Computed values

When ZnSiN$_{2}$ [No. 160] is calculated with r²SCAN+rVV10, the mean electron effective mass is 0.25 m_e. When LiBiTe$_{2}$ [No. 166] is calculated with PBE (remark: doubtful), the static dielectric constant is 120.1. When Ti3Co3Ge2Si [P-62m] (-4.5% biaxial strain in the (0001) plane) is calculated with PBEsol, the strain normal to the (0001) plane is 4.575 %. When α-BeCl$_{2}$ [No. 72] (+1% (100) biaxial strain) is calculated with MACE-MPA-0+D3(BJ) (machine-learned potential), the volume is 22.9 Å³/atom. When unstrained BeCl2 (Ibam) is measured, the volume is 22.58 Å³/atom (diffraction). We ran SevenNet-0 (machine-learned potential) on KAuSeO$_{6}$ [No. 149] (pressure: 12 GPa) and found that its volume is 12.9 Å³/atom. We ran LAK on TiRuNiGa [No. 99] and found that its density of states within about 0.2 eV of the Fermi level is 0.337 states/eV per atom. When Si$_{2}$GeO$_{6}$ [No. 21] is calculated with PBEsol, the lattice constant a is 5.143 Å, the lattice constant b is 9.047 Å, the lattice constant c is 5.670 Å, the density is 2.830 g/cm³, the mean distance to the nearest neighbour is 1.630 Å and the shortest distance from Si to its first shell of neighbours is 1.615 Å. When TaNb$_{3}$Se$_{6}$ [No. 6] (+1% (001) biaxial strain) is calculated with PBEsol, the lattice constant a is 6.572 Å, the lattice constant b is 3.406 Å, the lattice constant c is 9.068 Å, the density is 7.867 g/cm³, the mean distance to the nearest neighbour is 2.566 Å and the shortest distance from Nb to its first shell of neighbours is 2.511 Å. We ran r2SCAN on Y$_{2}$ScAlO$_{6}$ [No. 187] (+1% (0001) biaxial strain) and found that its volume is 12.8 Å³/atom. When Ag$_{2}$TaNbO$_{6}$ [No. 146] is calculated with MACE-MPA-0 (machine-learned potential), the shear modulus (Hill average) is 39.19 GPa, the Young's modulus (Hill average) is 106.3 GPa, the elastic constant C11 is 202.1 GPa, the elastic constant C12 is 103.3 GPa, the elastic constant C13 is 82.73 GPa and the elastic constant C33 is 176.9 GPa. When SnSSe [No. 8] (+2.4% (100) biaxial strain) is calculated with PET-OMAD-S+D3(BJ) (machine-learned potential), the volume is 22.8 Å³/atom. We ran PBE on PbVCSn [P3m1] (remark: doubtful) and found that its mean distance from the V site to its first shell of neighbours is 1.917 Å.